When NaCaBi (space group F-43m) is calculated with mBEEF, the volume per atom is 35.4 A^3/atom. We ran mBEEF on Ba₂CuIr (space group R3m) (biaxially strained by +1.5% in the (0001) plane) and found that its volume per atom is 36.5 A^3/atom. When AgInZn (space group F4̄3m) is calculated with PBEsol, the volume per atom is 20.6 A^3/atom. We ran HSE06 on AlCaPt₃Zn (space group P2/m) and found that its volume per atom is 17.7 A^3/atom. We ran r²SCAN+D3(BJ) on Al₂Mg₂S₃Te₂ (space group P3̄m1) and found that its volume per atom is 23.8 A^3/atom. We ran r²SCAN+rVV10 on ScZrRh2 (space group P4/mmm) and found that its volume per atom is 17.1 A^3/atom. We ran vdW-DF-C09 on La₂Mg₂Pd (space group I4/mmm) and found that its volume per atom is 26.3 A^3/atom. When Al₂Fe₃Pb (space group P6̄m2) is calculated with BEEF-vdW, the volume per atom is 16.7 A^3/atom. We ran r2SCAN on Al₄BSb₅ (space group Cm) and found that its volume per atom is 27.0 A^3/atom. We ran HSE06+D3(BJ) on HfMoS₃Te (space group P3m1) (at p = 4 GPa) and found that its volume per atom is 18.5 A^3/atom. When LaPb2 (space group I41/amd) is calculated with LDA, the volume per atom is 31.1 A^3/atom. When BiNa₂O₄Y (space group P2/m) (at p = 2.5 GPa) is calculated with PBEsol, the volume per atom is 13.9 A^3/atom. We ran MS-B86bl on LaBiO2Se (space group P21/m) and found that its volume per atom is 21.4 A^3/atom. When In4PAsSb2 (space group P-4m2) is calculated with SCAN+rVV10, the volume per atom is 30.4 A^3/atom. When MnRuTi₂ (space group Fm3̄m) is calculated with LDA, the volume per atom is 13.1 A^3/atom. When Sc6P3TeSe2 (space group C2/m) is calculated with r2SCAN, the volume per atom is 20.4 A^3/atom. We ran SevenNet-l3i5 (machine-learned potential) on AgCdLa₄Mg₆ (space group Fmm2) and found that its volume per atom is 27.9 A^3/atom. We ran SevenNet-0 (machine-learned potential) on CdHgS₂ (space group P3m1) and found that its volume per atom is 26.7 A^3/atom. We ran r²SCAN+D3(BJ) on HfPt₂Se₆ (space group P3̄m1) (at p = 8 GPa) and found that its volume per atom is 19.7 A^3/atom. When In₂MgSr (space group Fm3̄m) is calculated with mBEEF, the volume per atom is 27.9 A^3/atom. When Br₃ClS₄Ti₂ (space group P1) is calculated with LDA, the volume per atom is 21.6 A^3/atom. When MgOY₃ (space group Pm3̄m) is calculated with rev-vdW-DF2, the volume per atom is 22.2 A^3/atom. When Zn4TeSe3 (space group Pm-3m) is calculated with PBEsol, the volume per atom is 19.5 A^3/atom. When Au₂F₈Ni (space group C2/m) is calculated with r²SCAN+rVV10, the volume per atom is 13.2 A^3/atom. Experiment gives Au2F8Ni (P21/c) a volume of 13.70 Å³/atom (diffraction). When Cl₃IPt (space group C2/m) (biaxially strained by +2.4% in the (001) plane) is calculated with r²SCAN+D3(BJ), the volume per atom is 25.3 A^3/atom. We ran PBEsol on LaCuSn (space group P63mc) and found that its volume per atom is 23.7 A^3/atom. When Cr₂GeSn₃ (space group Amm2) is calculated with PET-OMat-S (machine-learned potential), the volume per atom is 17.7 A^3/atom. When Si4C3Ge (space group I-42m) is calculated with TM, the volume per atom is 12.4 A^3/atom. We ran r²SCAN+rVV10 on NiPtAl4 (space group P4/mmm) and found that its volume per atom is 16.0 A^3/atom. We ran PBEsol on InN₄Sc₂Y (space group Pmmm) and found that its volume per atom is 12.4 A^3/atom. We ran SevenNet-0 (machine-learned potential) on SrPb3S4 (space group R-3m) and found that its volume per atom is 27.4 A^3/atom. When germanium ditelluride (space group P3̄m1) is calculated with optB88-vdW, the volume per atom is 28.7 A^3/atom.